DFT results

At the PBE+D3(BJ) level, Sn3GeS8 in I-42m shows a conduction-band effective mass of 0.19 m0.
According to PBEsol, wurtzite SnC(11-20) (3.5 Å thick hydrogen-passivated film) has an electron affinity χ of 1.6 eV.
According to PBE+rVV10L, neutral Te_As in Ge₂As₂Te₅ in P-3m1 (36-atom supercell, referenced to the pure elements) (remark: doubtful: it includes the strain energy of another functional's geometry) has a defect formation enthalpy ΔH_f of 0.5 eV.
According to PBE0, ordered BaZr₀.₅Ti₀.₅O₃ in Fm-3m has a calculated energy band gap of 4.6 eV. When BaZr0.5Ti0.5O3 (alloy, Pm-3m) is measured, the band gap is 3.3 eV (diffuse reflectance).